Calculated properties

When MgZnGe2As4 (I-4) is calculated with evGW0@r²SCAN, the calculated minimum direct band gap is 1.360 eV. We ran MS2 on O6 Sb1 Sr2 Y1 (#12) and found that its calculated minimum direct band gap is 4.571 eV. When As3 Ga6 P2 Sb1 (#115) (biaxial ε∥ = +3%, (001) plane) is calculated with B3PW91, the calculated minimum direct band gap is 1.290 eV. When low cristobalite (SiO₂) (biaxial ε∥ = +1%, (001) plane) is calculated with r²SCAN+D4, the calculated minimum direct band gap is 6.173 eV. Measurements on unstrained SiO2 (P42/mnm) find an optical gap of 8.75 eV (single crystal, 290 K, optical absorption threshold).